When Ti2SiGeO8 (I-4m2) is calculated with r²SCAN, the strong optical absorption onset E_onset at 10 μm⁻¹ is 3.491 eV, the reflectivity at 589 nm is 17.82 %, the index of refraction at 589 nm is 2.461, the k (589 nm) is 0.000, the index of refraction at 193 nm is 1.786 and the k (193 nm) is 1.438. When Ag4Cu (Immm) is calculated with GGA-PBEsol, the Θ_D (elastic) is 226.8 K. When OsKOCl4 (C2/m) (-0.8% uniaxial strain along [010]) is calculated with rev-vdW-DF2, the net magnetization is 0.12 μB per atom. We ran GGA-PBEsol on GaBSbAs (Pmm2) and found that its cell volume per atom is 20.2 Å3/atom. We ran GGA-PBEsol on TaLa2NaO6 (P21/c) (+2.4% biaxial strain in the (100) plane) and found that its calculated E_g is 3.96 eV. When AuNi (R-3m) is calculated with GGA-PBEsol, the near-Fermi-level density of states (DOS, window half-width ≈ 0.2 eV) is 1.298 states/eV per atom, the avg. Fermi velocity v_F is 2.901 10⁵ m/s, the spin polarization around the Fermi energy is -65.87 % and the maximum spin magnetic moment on a single atom is 0.422 Bohr magnetons. We ran WC on Mo14NbCu (Cmmm) (at 8 GPa) and found that its near-Fermi-level density of states (DOS, window half-width ≈ 0.4 eV) is 0.678 states/eV per atom. When Fr2ZnCdAs2 (P-6m2) (+1% biaxial strain in the (0001) plane) is calculated with r²SCAN, the cell volume per atom is 34.9 Å3/atom. When AuNi3 (I4/mmm) is calculated with r²SCAN (remark: doubtful), the cell volume per atom is 12.3 Å3/atom. We ran HSE on Hg3CdTe4 (Pmn21) (-2.25% biaxial strain in the (001) plane, other dimensions held) and found that its calculated E_g is 0.41 eV. When silver(I) dicyanamide (AgC2N3) (Pnma) is calculated with GGA-PBEsol, the calculated E_g is 3.26 eV. We ran GGA-PBEsol on Al2Co8MoNb (P3m1) and found that its net magnetization is 0.22 μB per atom. When V3TaTi2C4 (P-3m1) (at 16 GPa) is calculated with HISS (remark: doubtful: the cell isn't fully relaxed), the calculated E_g is 0.00 eV. We ran GGA-PBEsol on CrW2TiN4 (P-6m2) and found that its near-Fermi-level density of states (DOS, window half-width ≈ 0.4 eV) is 0.534 states/eV per atom and its ΔE relative to the P3m1 ordered structure (9% unlike pairs) is -70.90 meV per atom. When BaO4 (P2/m) is calculated with rev-vdW-DF2 (remark: doubtful: the cell isn't fully relaxed), the heat of formation is -1.19 eV per atom. We ran rVV10 on SO4 (C2/c) and found that its net magnetization is 0.40 μB per atom. When W2VSi6 (Immm) (-0.8% uniaxial strain along [100]) is calculated with r²SCAN, the cell volume per atom is 13.1 Å3/atom. We ran GGA-PBEsol on Al2BAs3 (Imm2) (+2.25% shear strain between [001] and [100]) (remark: doubtful) and found that its static dielectric constant is 12.2. When MnCo2Ge (Fm-3m) is calculated with LDA, the near-Fermi-level density of states (DOS, window half-width ≈ 0.2 eV) is 0.354 states/eV per atom, the avg. Fermi velocity v_F is 4.648 10⁵ m/s, the spin polarization around the Fermi energy is 82.06 % and the maximum spin magnetic moment on a single atom is 2.898 Bohr magnetons. As measured, it has an ordered moment of 3.25 μB (for Mn, XMCD). We ran PBEsol+DMFT on InNi2PdSb (P3m1) and found that its max. long-lived d moment (PM state) is 0.094 Bohr magnetons, its largest unscreened (instantaneous) d-shell local moment is 0.982 Bohr magnetons and its quasiparticle mass enhancement 1/Z is 1.279. We ran PBEsol+DMFT on CuAgF6 (P312) and found that its max. long-lived d moment (PM state) is 0.274 Bohr magnetons and its largest unscreened (instantaneous) d-shell local moment is 0.963 Bohr magnetons. We ran HSE on ZnAl2O4 spinel (Fd-3m) (+1.2% biaxial strain in the (111) plane) and found that its lattice constant a is 8.139 angstrom, its crystallographic density D_x is 4.519 g/cm³, its nearest-neighbor distance averaged over all atoms is 1.927 angstrom, its minimum first-shell coordination distance d_min of Al is 1.919 angstrom, its distance from aluminum to the furthest atom in its first coordination sphere is 1.930 angstrom and its strain perpendicular to the (111) plane is -0.662 %. Experiment gives unstrained ZnAl2O4 (Fd-3m) a density of 4.58 g/cm³ (293 K). Experiment gives unstrained ZnAl2O4 (spinel, Fd-3m) a = 8.086 Å (X-ray diffraction). We ran r²SCAN on BaLaFeSnO6 (Pc) (on the lattice of SrLaFeSnO6) and found that its bulk elastic modulus is 188 GPa. We ran TM on chi-Co3W (no spin) (remark: doubtful: it includes the strain energy of another functional's geometry) and found that its relative energy (reference: run with ferromagnetic initial moments) is 15.60 meV per Co atom. When Al6Pt2CoRu (P3m1) is calculated with GGA-PBEsol, the heat of formation is -0.70 eV per atom. When SnAl2MnO6 (R3) is calculated with PBEsol+DMFT, the max. long-lived d moment (PM state) is 4.849 Bohr magnetons and the largest unscreened (instantaneous) d-shell local moment is 4.864 Bohr magnetons. When CuPd6Pt (P4/mmm) is calculated with GGA-PBEsol, the near-Fermi-level density of states (DOS, window half-width ≈ 0.2 eV) is 1.694 states/eV per atom. When C10H14O4Pt (P-1) is calculated with HSE, the calculated minimum direct band gap is 3.658 eV. When Pt3CoGeSi3 (Pm) is calculated with GGA-PBEsol, the cell volume per atom is 14.3 Å3/atom. When anti-La2O3-type trimagnesium dinitride (-3% biaxial strain in the (11-20) plane) is calculated with BLYP, the cell volume per atom is 11.5 Å3/atom. We ran GGA-PBEsol on CuZnHgBSe4 (I-4) (+1% uniaxial strain along [100]) and found that its total energy per atom referenced to zero strain is 0.381 meV per atom and its σ_uniaxial (tensile > 0) is 0.568 GPa. We ran r2SCAN+rVV10 on CoMn2S2O4 (Cm) (-0.8% uniaxial strain along [010]) and found that its distance from cobalt to the furthest atom in its first coordination sphere is 1.902 angstrom and its mean transverse strain ε_trans is 0.221 %.